Calculated properties

In the lab, CrN (Fm-3m) shows a formation enthalpy of -117.15 kJ/mol (single crystal, 298.15 K, equilibrium nitrogen pressures). At the revPBE level, rock-salt chromium(III) nitride in Fm-3m (remark: not the ground state; doubtful: it includes the strain energy of another functional's geometry) shows a formation enthalpy of -0.2 eV atom⁻¹. At the PBEsol level, hexagonal ZrSiC2(10-10) surface in P63mc (5.7 Å thick film) shows a ⟨d_NN⟩ of 1.901 Å, a z_max − z_min of the slab's atomic positions of 5.285 Å and a min. internuclear distance of 1.800 Å. According to PBE, CrB-type calcium monosilicide in Cmcm (remark: doubtful) has a Fermi-surface average of v_F of 3.521 10⁵ m/s. As measured, GeO2 (rutile, P42/mnm) has a band gap of 4.68 eV (10 K, optical absorption). According to HSE06@PBE, cristobalite-type germanium(IV) oxide in P41212 has a calculated minimum direct energy gap of 5.079 eV. At the SevenNet-l3i5+D3(BJ) (machine-learned potential) level, monoclinic BiSb3Se2Te4 in Pm (remark: without LO-TO splitting) shows a highest Γ-point phonon frequency of 174 cm^-1. At the r2SCAN level, orthorhombic FeAsCl(0 1 0) surface in Pmn21 (22.9 Å thick film) (remark: doubtful) shows a conduction band minimum below the vacuum level of 4.7 eV. At the LDA level, Nb substituting for Zr (next to 3 C and 3 N) in ScZr2CN2 in P3m1 (25% Nb) shows a D(E) averaged from about 0.4 eV below to about 0.4 eV above E_F of 0.244 states/eV per atom. At the PET-OMat-S (machine-learned potential) level, orthorhombic ordered Ta0.5Nb0.5P in Imm2 shows a mean atomic volume of 16 Å³ per atom. At the PBEsol level, hexagonal TiWN2 in P-6m2 shows a D(E) averaged from about 0.4 eV below to about 0.4 eV above E_F of 0.233 states/eV per atom. At the r2SCAN level, hexagonal MoRu3Cu2 in P-6m2 shows a unit-cell parameter a of 2.706 Å and a c-axis lattice parameter of 12.79 Å. According to PBEsol, TaNbRu2 in P4/mmm has a lowest zone-center optical phonon frequency (negative if imaginary) of 110.0 cm^-1. At the MACE-MPA-0 (machine-learned potential) level, tetragonal LuTiN2 in P4/mmm shows a mean atomic volume of 11 Å³ per atom. At the optB88-vdW level, MnP-type platinum monosilicide(1 0 0) surface (13.9 Å thick film) (remark: doubtful: it includes the strain energy of another functional's geometry) shows a surface energy γ of 1.6 J/m2. According to PBEsol, a neutral vacant Ca site in trigonal CaZn2Sb2 in P-3m1 (30-atom supercell) has a D(E) averaged from about 0.4 eV below to about 0.4 eV above E_F of 0.197 states/eV per atom. According to PBEsol, monoclinic ZrVSe4 in Pc has a magnetic moment of 0.2 μB per atom. According to PBE, a neutral C interstitial in C16 Zr2Ni in I4/mcm (24-atom cell) has a D(E) averaged from about 0.4 eV below to about 0.4 eV above E_F of 1.109 states/eV per atom. According to PBE, tetragonal ordered PbZr0.5Ti0.5O3 in I4mm has a mean atomic volume of 14 Å³ per atom. According to PBEsol, SiSn in P3m1 has a formation enthalpy of 0.1 eV atom⁻¹. At the HSE06@PBE level, the (110) surface of β-Y2Si2O7 in C2/m (10.8 Å film) shows a calculated band gap of 5.9 eV. According to PBEsol, orthorhombic Ga3PSb2(0 1 0) surface in Imm2 (12.7 Å thick film) has a conduction band minimum below the vacuum level of 4.3 eV. At the r2SCAN level, substitutional Nb on the Se site in glaserite-type K1.5Na0.5SeO4 in P-3m1 (1 out of 6) shows a calculated maximum bandgap in the neighbourhood of the Fermi energy of 4.457 eV and a calculated gap between the highest occupied and lowest unoccupied levels of 0.000 eV. At the optB86b-vdW level, B2 nickel monoaluminide(1 1 0) surface (6.1 Å thick film) shows a D(E) averaged from about 0.2 eV below to about 0.2 eV above E_F of 0.551 states/eV per atom. At the r2SCAN level, the neutral Mg self-interstitial in rhombohedral MgGeTi2O6 in R3 (40-atom supercell, referenced to the pure elements) (remark: doubtful: it includes the strain energy of another functional's geometry) shows an E_f of 0.2 eV. According to revPBE, hexagonal InSn(10-10) surface in P63/mmc (4.0 Å thick film) has a WF of 4.0 eV.